Simulation summary

1. MoSBr (F-43m): optB86b-vdW density ρ 5.63 g/cm3, formation energy ΔE_cp relative to the most competing phases -20 meV per atom
2. lutetium yttrium actinium oxide (Lu4YAc3O12) (Pm): r2SCAN meta-GGA enthalpy of formation -3.76 eV per atom
3. cadmium titanate (P21/c): r2SCAN meta-GGA density ρ 6.01 g/cm3, formation energy ΔE_cp relative to the most competing phases 55 meV per atom, crystal binding energy relative to isolated atoms 5.35 eV per atom; vs measured: CdTiO3 (orthorhombic, Pnma): density 6.5 g/cm³ (298 K)
4. radium barium niobium oxide (RaBa3Nb2O9) (P321): r2SCAN meta-GGA mean atomic volume 17.1 A^3/atom
5. GeMo2Si3N8 (P3m1), start: r²SCAN: GW (G0W0@r2SCAN) calculated band gap 1.83 eV
6. sodium rhenium chloride (Na2ReCl6) (P-1): r2SCAN+rVV10 mean atomic volume 23.2 A^3/atom
7. BiRhTe (P213): DFT (PBE) mean atomic volume 24.0 A^3/atom
8. potassium barium rhodium arsenide (KBaRh4As4) (Cmmm): r2SCAN meta-GGA density ρ 6.92 g/cm3, formation energy ΔE_cp relative to the most competing phases -2 meV per atom, crystal binding energy relative to isolated atoms 4.44 eV per atom, DOS at E_F 0.44 per eV per atom
9. CuCr2S4 (P21/c): DFT (PBE) mean atomic volume 16.0 A^3/atom; vs measured: CuCr2S4 (Fd-3m): volume 16.88 Å³/atom (diffraction)
10. alpha-sodium manganese dioxide (C2/m): r2SCAN+U current spin polarization along the optimal direction 0.0 %, maximum altermagnetic splitting ΔE_max 0.00 eV, mean altermagnetic spin-splitting energy ⟨ΔE⟩ 0.000 eV
11. ZnB2S4 (I-4): r2SCAN meta-GGA enthalpy of formation -0.60 eV per atom
12. LiI7O18 (P3): r2SCAN+rVV10 mean atomic volume 15.2 A^3/atom